| Formula | Space group | System | Functional | Remark | Result | lab value |
|---|---|---|---|---|---|---|
| Al₃NiRu(100) surface | No. 107 | 9.2-Å-thick slab | GGA-PBEsol | - | density of states within about 0.2 eV of the Fermi energy 0.485 states/eV per atom | - |
| Cd4SeS3 | P-43m | - | HSE06@PBE | - | calculated band gap 1.85 eV | - |
| Mo₃O₁₂W | No. 38 | sheet, N = 2 layers | rev-vdW-DF2 | doubtful | electron affinity 8.18 eV | - |
| Ta3Nb2N5 | Amm2 | S substituting for N (site 2 of 5), 20% S | LDA | - | density of states within about 0.4 eV of the Fermi energy 0.239 states/eV per atom | - |
| CGeSi₄ | No. 156 | neutral Si vacancy (site 4 of 4), relative to the pure elements, supercell of 24 atoms | r²SCAN | - | defect formation enthalpy ΔHf 1.77 eV | - |
| Co₈FeSe₈ | No. 225 | - | GGA-PBEsol | - | ρ_calc 7.413 g/cm3; mean NN distance 2.258 Å; unit-cell parameter a 10.13 Å; mean Se–neighbor distance (4 nearest neighbors) 2.273 Å | - |
| Ge₃Pd₄Si | No. 6 | - | r²SCAN | doubtful: it includes the strain energy of another functional's geometry | ΔEf -0.44 eV atom⁻¹ | - |
| AsSbSnZn(112̄0) surface | No. 160 | 10.6-Å-thick slab | GGA-PBEsol | - | electron affinity 4.49 eV | - |
| HfS₄V | No. 12 | sheet, number of layers: 1 | HSE06 | - | maximum atom-resolved spin moment 0.996 Bohr magnetons | - |
| As₈Ni₃Pt | No. 148 | - | PET-OMat-S (machine-learned potential) | - | Hill-averaged shear modulus GH 53.56 GPa; Hill-averaged Young's modulus 139.4 GPa; highest zone-center phonon frequency of the computed cell 264.6 1/cm; enthalpy of mixing ΔH_mix from the Pa3̄ end members PtAs₂ and NiAs₂ 15.16 meV/atom; VRH Poisson's ratio 0.301; polycrystalline longitudinal elastic wave velocity vl 4.851 km s⁻¹ | - |
| tetragonal tungsten disilicide | No. 139 | - | PET-OMat-S (machine-learned potential) | - | average volume per atom 13.7 Å³/atom | volume 13.48 Å³/atom (diffraction) |
| titanium mononitride | No. 139 | Sn incorporated on the Ti sublattice, (001)-oriented, in-plane biaxial strain of +2.25%, 1 of 16 sites doped | optB88-vdW | - | density of states within about 0.4 eV of the Fermi energy 0.410 states/eV per atom | - |